## In2AlAs2Sb (space group I-4m2), at 6 GPa
PET-MAD-S 1.6 (machine-learned potential) results
mean atomic volume: 26.0 Å^3/atom

## Cu2ZnSnS4 (space group P-42m)
LAK results
remark: doubtful: it includes the strain energy of another functional's geometry
E_form: -0.67 eV atom⁻¹
observed: Cu2ZnSnS4 (I-4): formation enthalpy -467.6 kJ/mol

## AlV3 (space group #123), biaxially strained by -1.6% in the (100) plane
MACE-MPA-0 (machine-learned potential) results
mean atomic volume: 13.6 Å^3/atom

## Ni2MnPt6Fe3 (space group #12)
r2SCAN results
remark: not the ground state
net magnetization: 1.51 μB/atom

## Cd2Hg2MgS5 (space group #44)
PBEsol results
calculated energy band gap: 0.56 eV

## SiH3Cl (space group Cmc21), at 4 GPa
HSE06+D3 results
mean atomic volume: 12.6 Å^3/atom

## AuAsO2 (space group P21/m), +0.8% biaxial strain in the (001) plane
HSE06 results
calculated energy band gap: 2.33 eV

## HgGaS2 (space group I4/mcm)
PBEsol results
remark: doubtful: two programs disagree under PBEsol
mean atomic volume: 21.7 Å^3/atom

## Mn2Mg2S3Te (space group #6)
LDA results
net magnetization: 0.00 μB/atom

## TaBaNO2 (space group #99)
WC results
E_form: -2.41 eV atom⁻¹

## Sc3La (space group #65)
PBEsol results
frequency of the lowest Γ-point optical mode (negative values denote imaginary frequencies): 74.62 cm-1
λ: 0.655
electron mean free path at 300 K: 2.122 nm

## Ca3ZnO4 (space group I4/mmm)
PBEsol results
bulk elastic modulus: 125 GPa